First-principles data

LaCuIn2Si (lanthanum copper indium silicide) (Imm2) by WC → theoretical band gap 0.00 eV
MnCuGa intermetallic (P6_3/mmc) by HSEsol → theoretical band gap 0.00 eV
SnGe5Si2 (Cmm2), biaxial ε∥ = +4.5%, (001) plane by LDA → theoretical band gap 0.00 eV
FeB (iron boride) (Cmcm), shear strain of +6.75% between the [100] and [001] directions by HSE12s → theoretical band gap 0.00 eV [measured: unstrained FeB (Pnma): band gap 0 eV (a metal, no gap)]
AuCu2Zn (I4/mmm) by HSEsol → theoretical band gap 0.00 eV
Be4CdZn3Se8 (beryllium cadmium zinc selenide) (P3m1) by PBEsol0 → theoretical band gap 3.13 eV
Ta3Sn (Pm-3n), -3.6% biaxial strain in the (001) plane by WC → theoretical band gap 0.00 eV [measured: unstrained Ta3Sn (A15, Pm-3n): band gap 0 eV (a metal, no gap)]
Zr5RuAl4 intermetallic (P4/mmm) by HSEsol → theoretical band gap 0.00 eV
full-Heusler Co2FeSi by HSEsol → theoretical band gap 0.00 eV
LaZnGa intermetallic (P6_3/mmc) by MS2 → theoretical band gap 0.00 eV
Sr2LuPO6 (Fm-3m), starting from the Fm-3m structure by HSE06 → theoretical band gap 6.67 eV
GaAl2P2Sb (I-4m2), +3% biaxial strain in the (001) plane, other dimensions held by HSE06 → theoretical band gap 1.75 eV
K2CdGeCl6 (R3) by r2SCAN+SOC → theoretical band gap 2.56 eV
LaNi intermetallic (C2/m) by PBEsol+DMFT → theoretical band gap 0.00 eV [measured: LaNi (Cmcm): band gap 0 eV (a metal, no gap)]
Sn4SiGe3Se12 (P1) by rVV10 → theoretical band gap 0.68 eV
ZnV2O6 (Amm2), -1% biaxial strain in the (001) plane by DD-r2SCANH → theoretical band gap 4.42 eV [measured: unstrained ZnV2O6 (C2/m): band gap 2.09 eV (powder, diffuse reflectance)]
BaAgI2Br (C2) by HISS → theoretical band gap 4.36 eV
TiAuAl intermetallic (Cmcm) by HSE06 → theoretical band gap 0.00 eV
Hf2Sn2O (hafnium tin oxide) (P-3m1) by TPSS → theoretical band gap 0.00 eV
In3Al2N2As3 (R3m), in the In3Al2N2P3 lattice by HSE12s → theoretical band gap 0.00 eV
Ga4Al3NAs6 (R3m) by HSE06 → theoretical band gap 0.34 eV
RuO4 (ruthenium oxide) (C2/c), at a pressure of 6 GPa by LDA → theoretical band gap 2.01 eV
Ba5V4O15 (barium vanadium oxide) (P-3m1), in the Ba5Nb4O15 lattice by PBEsol → theoretical band gap 1.40 eV
Na2SnTeO6 (R3) by TASK → theoretical band gap 4.30 eV
Ga4BP4Sb (R3m), at a pressure of 6 GPa by HSE12s → theoretical band gap 0.00 eV
double perovskite CaHe2ZrF6 by HSE06 → theoretical band gap 9.25 eV
ZrPtNi4 intermetallic (F-43m), at a pressure of 2.5 GPa by HSE12s → theoretical band gap 0.00 eV
Ga7Al intermetallic (P-6m2) by r2SCAN → theoretical band gap 0.00 eV
BeCl2 (beryllium chloride) (I-42d) by PBEsol → theoretical band gap 6.34 eV
Cd2ZnSeTe2 (I-4m2), shear strain of +1.2% between the [001] and [100] directions by r2SCAN+D3(BJ)-ATM → theoretical band gap 1.11 eV
Ta2Al3Co3 intermetallic (C222) by r2SCAN (remark: doubtful) → theoretical band gap 0.00 eV
GaAl2N3 (gallium aluminum nitride) (Imm2), biaxial ε∥ = -1%, (001) plane by GLLB-SC → theoretical band gap 5.21 eV [measured: GaAl2N3 (alloy, P63mc): band gap 4.87 eV (film, optical transmittance and reflectance)]